DFT results

Np2Pt2Tl (P4/mbm) by DFT-LDA (remark: not the ground state) → energy of formation -0.08 eV/atom
Pb2Ti2O5 (P4/mmm) by HSE (remark: without LO-TO splitting) → top optical phonon 521 cm-1
trigonal Mg7Bi2 (#162), on the lattice of In7Bi2 by GGA-PBEsol (remark: doubtful) → density of states within about 0.2 eV of the Fermi level 0.617 states/eV per atom
C6H10N22O4 (P-1), at 3 GPa by DFT-LDA → volume 8.1 Å³/atom; vs experiment: C6H10N22O4 (P-1) at ambient pressure: volume 10.11 Å³/atom (173 K, diffraction)
trigonal Ga8Bi4As3Sb (#156) by PET-OMAD-S (machine-learned potential) → energy of formation -0.05 eV/atom
HfZrSe10 (Amm2), -3.6% biaxial strain in the (001) plane, other dimensions held by r2SCAN+D3(BJ) → calculated band gap 0.00 eV
tetragonal FeMnPt3Ni (#99), at 2 GPa by PET-OMat-S (machine-learned potential) (remark: not the ground state) → volume 13.9 Å³/atom
tetragonal ZrNbGa (#139) by WC → density of states within about 0.2 eV of the Fermi level 0.841 states/eV per atom
hexachlorobenzene (C6Cl6), +0.5% biaxial strain in the (100) plane by r2SCAN+D3(BJ) → hole mass (harmonic mean over directions) 3.128 m_e, energy relative to the unstrained cell 0.036 meV/atom, mean in-plane stress, positive in tension 0.067 GPa
monoclinic Mg5HgO6 (#12) by MACE-MPA-0 (machine-learned potential) → shear modulus (Hill average) 74.10 GPa, Young's modulus (Hill average) 188.9 GPa, Poisson's ratio (Hill average) 0.275, longitudinal speed of sound in a polycrystal 6.587 km/s, transverse speed of sound in a polycrystal 3.672 km/s, elastic Debye temperature 555.4 K
GdAlH6 (R-3m), on the lattice of PrAlH6 by HSE → largest spin moment on one atom 6.859 μB
tetragonal MnPt7 (#139) by AM05 → density of states within about 0.2 eV of the Fermi level 1.149 states/eV per atom, spin polarisation near the Fermi level 22.79 %, largest spin moment on one atom 3.560 μB
tetragonal potassium carbodiimide (#139) by DD-r2SCANH → calculated smallest direct gap 5.449 eV
cubic Ba2MnNbO6 (#225), spins alternating (111) planes by r²SCAN → net moment 0.00 μB/atom
tetragonal Re5Ni (#123) by WC → density of states within about 0.2 eV of the Fermi level 1.003 states/eV per atom
Li2MoSe4 (Fd-3m) by GGA-PBEsol → density 4.495 g/cm³, mean distance to the nearest neighbour 2.427 Å, lattice constant a 10.80 Å, mean distance from the Se site to its first shell of neighbours 2.312 Å
tetragonal Mn2IrRu2PtAl2 (#115) by PBEsol+DMFT → calculated band gap 0.00 eV
Ba6Bi3S2 (I4/mmm) by AM05 (remark: doubtful: it includes the strain energy of another functional's geometry) → energy of formation -1.20 eV/atom
CuAg5 (Cmmm), +3% biaxial strain in the (001) plane by EAM (force field) → volume 16.4 Å³/atom
tetragonal Fe6SnGe (#123), on the lattice of Fe6GaGe by GAM → density of states within about 0.2 eV of the Fermi level 0.476 states/eV per atom, spin polarisation near the Fermi level -20.74 %, largest spin moment on one atom 2.653 μB
Au (Fm-3m), -0.75% biaxial strain in the (111) plane by GGA-PBEsol (remark: doubtful) → energy relative to the unstrained cell 0.536 meV/atom
triclinic C10H8N2S (#2), at 4.5 GPa by r2SCAN+D3(BJ) → mean electron mass 2.36 m_e
cubic NaAu3HfTe4 (#215), +2.4% biaxial strain in the (001) plane by HSE → calculated band gap 1.19 eV
rhombohedral LiNbSe3 (#148) by GGA-PBEsol (remark: without LO-TO splitting) → top optical phonon 291 cm-1
monoclinic TaW2Mo8 (#12) by EAM (force field) → lowest optical phonon at the zone centre (negative if imaginary) 126.5 cm⁻¹
tetragonal V2B (#140) by r²SCAN → lattice constant a 5.333 Å, lattice constant c 4.401 Å, density 5.980 g/cm³, mean distance to the nearest neighbour 2.251 Å
alpha-tantalum hemicarbide (#164), -4.5% biaxial strain in the (10-10) plane, other dimensions held by HSE → calculated band gap 0.00 eV; vs experiment: unstrained Ta2C (P-3m1): band gap 0 eV (a metal, no gap)
hexagonal CuAg6Sn2 (#189) by GGA-PBEsol → energy of formation 0.04 eV/atom
tetragonal Mn6C2O (#136) by PBEsol+DMFT → largest lasting moment of a d shell in the paramagnet 2.964 μB, largest instantaneous moment of a d shell 3.290 μB
cubic Be4FeGe (#216) by r²SCAN → shear modulus (Hill average) 97.83 GPa, Young's modulus (Hill average) 243.5 GPa, elastic constant C11 362.1 GPa, elastic constant C12 57.37 GPa, elastic constant C44 72.16 GPa, Poisson's ratio (Hill average) 0.245
Cd3Zn2Se5 (I-4m2) by PET-OMAD-S (machine-learned potential) → energy of formation -0.60 eV/atom
tetragonal CoCuIn (#107) by WC → elastic Debye temperature 312.8 K